DFT results

Calculations on MoCu<sub>2</sub> (#139) with SG4 yield an elastic Debye temperature of 388.2 K.

Calculations on C<sub>4</sub>H<sub>5</sub>F<sub>3</sub>O<sub>3</sub> (#2) with r2SCAN+D3(BJ) (remark: doubtful: two programs disagree under rVV10) yield a volume of 9.6 Å³ per atom. In experiments on it, the volume is 9.98 Å³/atom (100 K, diffraction).

Calculations on delafossite CuGaO<sub>2</sub> (+1.5% strain applied along the [11-20] axis) with HSE06 yield a lattice constant a of 2.985 Å, a lattice constant c of 17.14 Å, a density of 6.164 g/cm³, a mean distance to the nearest neighbour of 1.890 Å, a shortest distance from Cu to its first shell of neighbours of 1.859 Å and a longest distance from Cu to its first shell of neighbours of 1.859 Å. In experiments on unstrained CuGaO2 (R-3m), the density is 6.034 g/cm³ (X-ray). In experiments on unstrained CuGaO2 (delafossite, R-3m), a = 2.977, c = 17.171 Å.

With mBJ, we obtain for Li8ZrSnO8 (Amm2) a calculated smallest direct gap of 5.184 eV.

Calculations on a two-dimensional crystal of As<sub>5</sub>P with PBEsol yield a formation energy of 0.13 eV per atom.

Calculations on HgZnTe2 (P3m1) with vdW-DF2 yield a reflectance at 589 nm of 43.13 %, a refractive index at 589 nm of 4.023, an extinction coefficient at 589 nm of 1.751, a refractive index at 193 nm of 1.119 and an extinction coefficient at 193 nm of 2.034.

With HSE03, we obtain for Cu2Ag7 (P-31m) (at 12 GPa) a calculated band gap of 0.00 eV.

Calculations on CdAl2O4 (P-42m) with PBEsol yield a formation energy of -2.40 eV per atom. Measurements on CdAl2O4 (phase not stated) find a formation enthalpy of -2.8413 eV/atom (298 K).

With PBEsol, we obtain for Al3As2Sb (P-3m1) (remark: without LO-TO splitting) a highest zone-center phonon of 312 cm⁻¹.

Calculations on B<sub>6</sub>As<sub>5</sub>Sb (#8) (+2% biaxial strain parallel to (001)) with HSE12s yield a calculated smallest direct gap of 1.591 eV.

With optB88-vdW, we obtain for VF<sub>5</sub> (#85) a calculated band gap of 3.18 eV.

With r²SCAN, we obtain for Sr<sub>4</sub>CuAg<sub>3</sub>Zn<sub>2</sub> (#8) (-1% biaxial strain parallel to (001)) a volume of 26.3 Å³ per atom.

Calculations on AlIn<sub>2</sub>N<sub>3</sub> (#36) with LDA (remark: doubtful: it includes the strain energy of another functional's geometry) yield a formation energy of -0.67 eV per atom.

With PBEsol, we obtain for MgCd2Zn2O5 (F222) a median energy of the optical transitions of 3.867 eV.

Calculations on La<sub>3</sub>Pt<sub>2</sub>Ge<sub>2</sub> (#71) with r2SCAN+rVV10 yield a formation energy of -1.08 eV per atom.

Calculations on SnSi<sub>7</sub>C<sub>2</sub> (#8) (+1.6% biaxial strain parallel to (001)) with r²SCAN yield a lattice constant a of 12.18 Å, a lattice constant b of 3.682 Å, a lattice constant c of 8.898 Å, a density of 3.245 g/cm³, a mean distance to the nearest neighbour of 2.131 Å and a shortest distance from Si to its first shell of neighbours of 1.913 Å.